At the PBEsol level, NaHHfF₆ (space group P1) (remark: doubtful) shows a hole mass (harmonic mean over directions) of 5.749 m_e.
At the r²SCAN level, Nb₂Pd (space group P4/nmm) (remark: doubtful) shows a resistivity times mean free path, ρλ (along c) of 15.72 10⁻¹⁶ Ω m².
When SrFeO3 (Pm-3m) is measured, the ordered moment is 2.96 μB (for Fe, at 2 K, by neutron diffraction, on a single crystal). According to LDA+U, cubic perovskite SrFeO3 (space group Pm-3m) (+1.5% uniaxial strain along [001]) has a density of states within about 0.2 eV of the Fermi level of 0.262 states/eV per atom, a spin polarisation near the Fermi level of 12.51 %, a largest spin moment on one atom of 3.811 μB, an energy relative to the unstrained cell of 1.584 meV/atom and a uniaxial stress, positive in tension of 3.368 GPa.
According to HISS, Pb₂Si₂CGe₃ (space group Cm) has a volume of 22 Å³ per atom.
According to PBEsol, Ba₄SrAu₂S₂O₆ (space group C2/m) has a highest zone-centre vibration of the computed cell of 521.3 cm⁻¹.
At the vdW-DF-C09 level, Ga2Al2Te3Se3 (space group Cm) shows a formation energy of -0.5 eV per atom.
At the r²SCAN level, Hf₃SnO₈ (space group I4̄2m) (+3.6% equibiaxial strain in (001), other strain components zero) shows a mean distance to the nearest neighbour of 2.067 Å and a shortest distance from Hf to its first shell of neighbours of 2.100 Å.
At the PET-OMAD-S (machine-learned potential) level, SnPb₅Si₂ (space group I4̄) shows a lowest optical phonon at the zone centre (negative if imaginary) of 24.80 cm⁻¹.
At the r2SCAN+rVV10+SOC level, MgSbO₂F (space group P2₁/m) (uniaxially strained by +1% along [001]) shows an energy relative to the unstrained cell of 0.361 meV/atom and a uniaxial stress, positive in tension of 0.892 GPa.
According to r²SCAN, Ag₂InSn (space group Amm2) has a lowest optical phonon at the zone centre (negative if imaginary) of 49.31 cm⁻¹.
At the r²SCAN level, V₂Pt₃ (space group I4/mmm) shows a formation energy of -0.6 eV per atom.
At the evGW0@r2SCAN level, MgCu₂GeSe₄ (space group I4̄2m) (uniaxially strained by +1.5% along [001]) shows a computed smallest direct gap of 0.886 eV.
According to PBEsol, CuGePSe (space group R3m) (remark: doubtful; metallic, and in good metals electrons carry most of the heat; the lattice part leaves out scattering by electrons, so may be too high) has a lattice thermal conductivity along the c axis at 300 K of 13.16 W/(m K).
When AuTi3 (A15, Pm-3n) is measured, the band gap is 0 eV (a metal, no gap). At the PBEsol+DMFT level, α-AuTi₃ (space group Pm3̄m) shows a computed band gap of 0.0 eV.
According to LDA, GaSiTe₃ (space group C2/m) (remark: doubtful: it includes the strain energy of another functional's geometry) has a formation energy of -0.1 eV per atom.
At the SevenNet-0 (machine-learned potential) level, bcc Nb (under biaxial strain of +1% in the (001) plane) shows an energy relative to the unstrained cell of 1.498 meV/atom and a mean in-plane stress, positive in tension of 1.290 GPa.